First-principles data

CoNiGe (P3m1, #156)
functional: GGA-PBEsol
lattice constant a: 3.954 Å
lattice constant c: 4.981 Å
density: 9.371 g/cm³
mean distance to the nearest neighbour: 2.355 Å

Na6S5O (P31m, #157), -1% biaxial strain parallel to (0001)
functional: GGA-PBEsol
lattice constant a: 7.356 Å
lattice constant c: 5.225 Å
density: 2.131 g/cm³
mean distance to the nearest neighbour: 2.260 Å
shortest distance from O to its first shell of neighbours: 1.713 Å
longest distance from O to its first shell of neighbours: 1.713 Å

W3CrO12 (P4mm), at 4 GPa
functional: GGA-PBEsol
remark: doubtful
lattice constant a: 7.360 Å
lattice constant c: 3.905 Å
density: 6.245 g/cm³
mean distance to the nearest neighbour: 1.777 Å
mean distance from the Cr site to its 5 nearest neighbours: 1.759 Å

TaNb4C5 (C2/m, #12), [010] axis strained uniaxially by -3%
functional: GGA-PBEsol
lattice constant a: 10.55 Å
lattice constant b: 3.049 Å
lattice constant c: 7.777 Å
density: 9.392 g/cm³
mean distance to the nearest neighbour: 2.202 Å
shortest distance from C to its first shell of neighbours: 2.194 Å

TiAgTeSe (R3m), at 8 GPa
functional: GGA-PBEsol
lattice constant a: 3.482 Å
lattice constant c: 21.90 Å
density: 7.851 g/cm³
mean distance to the nearest neighbour: 2.628 Å
mean distance from the Ti site to its 6 nearest neighbours: 2.619 Å

NbMo2 (I4/mmm, #139)
functional: GGA-PBE
lattice constant a: 3.199 Å
lattice constant c: 9.634 Å
density: 9.593 g/cm³
mean distance to the nearest neighbour: 2.755 Å

MnP-type NiSi (Pnma), +1% biaxial strain in the (001) plane
functional: GGA-PBE
lattice constant a: 5.249 Å
lattice constant b: 3.372 Å
lattice constant c: 5.588 Å
density: 5.828 g/cm³
mean distance to the nearest neighbour: 2.296 Å
shortest distance from Ni to its first shell of neighbours: 2.296 Å
observed: NiSi (Pnma): a = 5.15, b = 3.35, c = 5.6 Å (powder, X-ray diffraction, on the paper's own axes); unstrained NiSi (Pnma): density 5.927 g/cm³ (X-ray)

BAs (P63/mmc, #194), [11-20] axis strained uniaxially by +1.5%
functional: rev-vdW-DF2
lattice constant a: 3.394 Å
density: 3.807 g/cm³
mean distance to the nearest neighbour: 1.959 Å
shortest distance from As to its first shell of neighbours: 1.959 Å
longest distance from As to its first shell of neighbours: 1.974 Å
mean transverse strain: -0.227 %
observed: unstrained BAs (F-43m): density 5.22 g/cm³

ZnCo2Mn2O8 (C2, #5)
functional: PBE+U
lattice constant a: 5.746 Å
lattice constant b: 12.50 Å
lattice constant c: 8.225 Å
β of the conventional cell: 90.30 °

Ca4Mn2Fe7O17 (P1, #1)
functional: PBE+U
lattice constant a: 6.097 Å
lattice constant b: 6.104 Å
lattice constant c: 11.51 Å

Al2B3N5 (R3m, #160), [0001] axis strained uniaxially by +3%
functional: GGA-PBEsol
lattice constant a: 2.773 Å
lattice constant c: 35.33 Å
density: 3.312 g/cm³
mean distance to the nearest neighbour: 1.645 Å
shortest distance from B to its first shell of neighbours: 1.550 Å
longest distance from B to its first shell of neighbours: 1.693 Å

anatase TiO2 (I41/amd, #141), +3% biaxial strain parallel to (001)
functional: GGA-PBEsol
lattice constant a: 3.883 Å
lattice constant c: 9.178 Å
density: 3.834 g/cm³
mean distance to the nearest neighbour: 1.951 Å
shortest distance from O to its first shell of neighbours: 1.951 Å
longest distance from O to its first shell of neighbours: 1.971 Å
observed: unstrained TiO2 (anatase, I41/amd): a = 3.782, c = 9.502 Å, density 3.89 g/cm³

TiReS2Se2 (Pm, #6), -2% biaxial strain parallel to (001)
functional: PBE+D3(BJ)
lattice constant a: 5.713 Å
lattice constant b: 3.111 Å
lattice constant c: 12.39 Å
density: 6.878 g/cm³
mean distance to the nearest neighbour: 2.422 Å
shortest distance from Ti to its first shell of neighbours: 2.365 Å

HfWCN (P3m1, #156)
functional: GGA-PBEsol
lattice constant a: 2.972 Å
lattice constant c: 5.771 Å
density: 14.61 g/cm³
mean distance to the nearest neighbour: 2.203 Å
shortest distance from W to its first shell of neighbours: 2.158 Å
longest distance from W to its first shell of neighbours: 2.185 Å

PtPd3SiGe3 (Pm, #6), +1% biaxial strain parallel to (001)
functional: GGA-PBE
lattice constant a: 5.848 Å
lattice constant b: 3.639 Å
lattice constant c: 6.181 Å
density: 9.599 g/cm³
mean distance to the nearest neighbour: 2.505 Å
shortest distance from Ge to its first shell of neighbours: 2.527 Å

Ga3AlO6 (Cm), +3% uniaxial strain along [001]
functional: GGA-PBEsol
lattice constant a: 12.00 Å
lattice constant b: 3.025 Å
lattice constant c: 5.941 Å
density: 5.285 g/cm³
mean distance to the nearest neighbour: 1.844 Å
shortest distance from Ga to its first shell of neighbours: 1.830 Å

SnO (Pmn21, #31), -2% biaxial strain parallel to (010)
functional: r2SCAN+rVV10
lattice constant a: 3.237 Å
lattice constant b: 5.800 Å
lattice constant c: 3.920 Å
density: 6.079 g/cm³
mean distance to the nearest neighbour: 2.121 Å
shortest distance from Sn to its first shell of neighbours: 2.121 Å
observed: unstrained SnO (P4/nmm): density 6.4465 g/cm³ (273 K, specific gravity, calcined at 300 C)

Fe4PtNi5 (P2/m, #10), -3% biaxial strain parallel to (100)
functional: GGA-PBEsol
lattice constant a: 6.237 Å
lattice constant b: 2.462 Å
lattice constant c: 7.318 Å
density: 10.87 g/cm³
mean distance to the nearest neighbour: 2.417 Å
shortest distance from Ni to its first shell of neighbours: 2.385 Å

wolframite InTaO4
functional: GGA-PBEsol
lattice constant a: 4.840 Å
lattice constant b: 5.808 Å
lattice constant c: 5.169 Å
density: 8.223 g/cm³
mean distance to the nearest neighbour: 1.967 Å
β of the conventional cell: 91.27 °
observed: a = 4.826, b = 5.775, c = 5.155 Å (wolframite, powder XRD, on the paper's own axes)

Sr2RuSnO6 (I4/m, #87), at 5 gigapascals
functional: GGA-PBEsol
lattice constant a: 5.519 Å
lattice constant c: 8.051 Å
density: 6.649 g/cm³
mean distance to the nearest neighbour: 2.087 Å
shortest distance from O to its first shell of neighbours: 1.973 Å
longest distance from O to its first shell of neighbours: 2.052 Å

Al2NP (R3m, #160), [0001] axis strained uniaxially by -0.75%
functional: GGA-PBE
lattice constant a: 3.487 Å
lattice constant c: 17.35 Å
density: 2.699 g/cm³
mean distance to the nearest neighbour: 2.036 Å
shortest distance from Al to its first shell of neighbours: 1.904 Å
longest distance from Al to its first shell of neighbours: 2.077 Å

In4PAs3 (Cmm2, #35), +1.2% biaxial strain parallel to (100)
functional: GGA-PBE
lattice constant a: 8.606 Å
lattice constant b: 17.54 Å
lattice constant c: 6.200 Å
density: 5.075 g/cm³
mean distance to the nearest neighbour: 2.642 Å
shortest distance from As to its first shell of neighbours: 2.673 Å

TiTaRu2 (P4/mmm, #123), [001] axis strained uniaxially by +0.5%
functional: GGA-PBEsol
lattice constant a: 3.067 Å
lattice constant c: 6.286 Å
density: 12.11 g/cm³
mean distance to the nearest neighbour: 2.660 Å
shortest distance from Ti to its first shell of neighbours: 2.642 Å
longest distance from Ti to its first shell of neighbours: 2.642 Å

simple cubic Sb
functional: GGA-PBEsol
lattice constant a: 3.063 Å
observed: a = 3.16 Å (diffraction)

YSc2Al2N5 (R3m), -3% biaxial strain in the (0001) plane
functional: GGA-PBEsol
lattice constant a: 3.021 Å
lattice constant c: 38.51 Å
density: 4.958 g/cm³
mean distance to the nearest neighbour: 2.142 Å
shortest distance from Sc to its first shell of neighbours: 2.185 Å
longest distance from Sc to its first shell of neighbours: 2.189 Å

SnGe3Se4 (Pm, #6), [100] axis strained uniaxially by +2%
functional: rev-vdW-DF2
remark: doubtful
lattice constant a: 4.526 Å
mean distance to the nearest neighbour: 2.616 Å
shortest distance from Sn to its first shell of neighbours: 2.778 Å

In2GaAlS6 (P-6m2, #187), at 4 gigapascals
functional: GGA-PBEsol
lattice constant a: 3.890 Å
lattice constant c: 15.09 Å
density: 4.358 g/cm³
mean distance to the nearest neighbour: 2.392 Å
shortest distance from S to its first shell of neighbours: 2.246 Å
longest distance from S to its first shell of neighbours: 2.620 Å

BiSbTe3 (R3m, #160), at 2 gigapascals
functional: GGA-PBEsol
lattice constant a: 4.364 Å
lattice constant c: 27.52 Å
density: 7.829 g/cm³
mean distance to the nearest neighbour: 3.101 Å
shortest distance from Sb to its first shell of neighbours: 3.082 Å
longest distance from Sb to its first shell of neighbours: 3.101 Å

Hf3V2Se10 (P-3m1, #164), +1.5% biaxial strain parallel to (0001)
functional: PBE+D3(BJ)
lattice constant a: 3.649 Å
lattice constant c: 29.36 Å
density: 7.000 g/cm³
mean distance to the nearest neighbour: 2.610 Å
shortest distance from V to its first shell of neighbours: 2.543 Å
longest distance from V to its first shell of neighbours: 2.545 Å

HfZrTi2O8 (Cm), -2% uniaxial strain along [010]
functional: r²SCAN
lattice constant a: 12.82 Å
lattice constant b: 3.792 Å
lattice constant c: 6.801 Å
density: 5.195 g/cm³
mean distance to the nearest neighbour: 1.898 Å
shortest distance from Ti to its first shell of neighbours: 1.749 Å

Ba2SnPbO6 (P4/mmm, #123), at 2.5 gigapascals
functional: GGA-PBEsol
lattice constant a: 4.187 Å
lattice constant c: 8.383 Å
density: 7.870 g/cm³
mean distance to the nearest neighbour: 2.242 Å

cubic Ti2C
functional: r²SCAN
lattice constant a: 8.628 Å
density: 4.457 g/cm³
mean distance to the nearest neighbour: 2.105 Å
shortest distance from C to its first shell of neighbours: 2.105 Å
longest distance from C to its first shell of neighbours: 2.105 Å
observed: a = 8.6 Å (ordered carbon vacancies, 33 at.% C)